compound; space group; system; functional; remark; result; measured
Ag; Fm-3m; pressure: 15 GPa; SCC-DFTB (tight binding); -; V/N 17.1 Å³/atom; Ag (Fm-3m) at ambient pressure: volume 17.06 Å³/atom (diffraction)
L10 TiGa; P4/mmm; -; r²SCAN; -; K0 127 GPa; -
CMoW; I4_1md; -; r²SCAN; -; "in-plane ρ0 × λ (⊥ c) 11.88 10⁻¹⁶ Ω m²; ρλ product along [001] 12.03 10⁻¹⁶ Ω m²; Poisson's ratio from the Hill-averaged bulk and shear moduli 0.251; longitudinal sound velocity vl (polycrystalline) 6.556 km s⁻¹; polycrystalline transverse sound velocity 3.780 km s⁻¹; Debye temperature from elastic constants 541.4 K"; -
InNaSe2; R-3m; -; PW91; -; electron effective mass m* 0.34 m_0; -
GeO4Si; I-4; -; GGA-PBEsol; -; V/N 15.5 Å³/atom; -
C2HfSi; R3m; uniaxially strained by +1% along [0001]; GGA-PBEsol; -; "C11 293.5 GPa; C12 95.48 GPa; C13 92.33 GPa; C33 367.3 GPa; C44 -18.11 GPa"; -
α-quartz O2Si; P3_121; -; r²SCAN; doubtful: it includes the strain energy of another functional's geometry; formation enthalpy -3.06 eV atom⁻¹; formation enthalpy -910.94 kJ/mol (alpha quartz)
zinc-blende InP; F-43m; at 6 GPa; GLLB-SC; -; electron effective mass m* 0.11 m_0; InP (F-43m) at ambient pressure: electron mass 0.077 m_e (at Γ)
zinc-blende BP; F-43m; -; DFT-LDA; -; hole effective mass (harmonic mean over directions) 0.284 m_0; -
NaCl-type BaS; -; under biaxial strain of +0.75% in the (111) plane; r²SCAN; -; "hole effective mass (harmonic mean over directions) 0.628 m_0; strain energy 0.747 meV atom⁻¹; average of the two in-plane principal stresses (tension taken as positive) 0.543 GPa"; -
Al2AsP; P3m1; -; GW (G0W0@PBE); -; calculated E_gap 2.37 eV; -
antifluorite Li2S; -; -; GGA-PBEsol; -; calculated direct band gap 4.212 eV; -
AlBP2; R3m; under biaxial strain of -1% in the (11-20) plane; MACE-MPA-0 (machine-learned potential); -; V/N 15.9 Å³/atom; -
MgCdSe2; P3m1; on the lattice of MgZnSe2; mBJ; -; electron effective mass m* 0.22 m_0; -
Br4K2Pd; P4/mmm; -; rev-vdW-DF2; -; V/N 33.4 Å³/atom; volume 33.79 Å³/atom (diffraction)
AlN2Sc; P3m1; under biaxial strain of +2.4% in the (0001) plane; GGA-PBEsol; without LO-TO splitting; highest Γ-point phonon frequency 642 1/cm; -
Al3As2InSb2; P-4m2; -; PBE+D3(BJ); -; electron effective mass m* 0.09 m_0; -
GeSi; Pmma; under biaxial strain of -1.5% in the (001) plane, other dimensions fixed; r²SCAN; -; "mean NN distance 2.361 Å; shortest Si–neighbor distance in the first coordination shell 2.345 Å; maximum first-shell Si–neighbour separation r_max 2.377 Å"; -
δ′-NbN; P63/mmc; +2% biaxial strain in the (0001) plane; PET-MAD-S 1.6 (machine-learned potential); -; wavenumber of the lowest-lying optical phonon at the Brillouin zone centre (negative if imaginary) 157.3 1/cm; -
HfN4TaTi2; I-4m2; -; GGA-PBEsol; -; resistivity ρ at 300 K 24.3 micro-ohm cm; -
Heusler ZrCu2Al; Fm-3m; -; GGA-PBEsol; -; "e-ph coupling constant 0.385; mean free path of electrons at 300 K 6.833 nm"; -
roquesite (CuInS2); -; -; GGA-PBEsol; -; V/N 20.8 Å³/atom; volume 21.22 Å³/atom (diffraction)
HgMgS2; P-4m2; under biaxial strain of -2% in the (001) plane; HSE; -; calculated E_gap 2.09 eV; -
PtRuW2; Pmm2; -; r²SCAN; -; "DOS within ~0.2 eV of EF 0.723 states/eV per atom; ⟨vF⟩ 4.473 10⁵ m/s; Hill-averaged shear modulus GH 158.8 GPa; Young's modulus (Voigt–Reuss–Hill average) 409.1 GPa; direction-averaged ωp 5.581 eV; ρ0λ averaged over transport directions 8.462 10⁻¹⁶ Ω m²"; -